Calculated properties

## LaIr3B2 [#191]
r²SCAN results
N(E) within ~0.4 eV of E_F: 0.352 states/eV per atom

## fergusonite YNbO4 [#15]
MACE-MPA-0 (machine-learned potential) results
volume per atom: 13 A^3/atom
experimental value: volume = 12.36 Å³/atom (diffraction)

## CoNi3Si8 [#221], neutral Si vacancy defect (VSi), 24-atom cell
GGA-PBEsol results
mean outward relaxation of the nearest neighbours around the defect: 0.035 angstrom
largest host-atom relaxation distance: 0.084 angstrom

## ordered Ga0.5Al0.5As, (11-20)-oriented film, about 8 Å thick ({110} on the underlying cubic axes)
HSE06@PBE results
theoretical E_g: 1.7 eV

## Ti2Te2P [#166], nanosheet, 1 layer
optB88-vdW results
electron work function: 5.1 eV

## InGaAl3As5 [#160], (11-20) facet, 4.1 Å film
DFT-LDA results
E_vac − E_CBM: 3.9 eV

## bcc Mo, (110) facet, 4.5 Å film
r²SCAN results
remark: doubtful: it includes the strain energy of another functional's geometry
surface energy σ: 2.9 J m-2
experimental value: Mo (Im-3m): mean surface energy = 1.96 J/m² (solid at melting point)

## PtTe [#166], neutral interstitial Pt (Pt_i), 28-atom cell, Te-rich
GGA-PBE results
E_form: 1.1 eV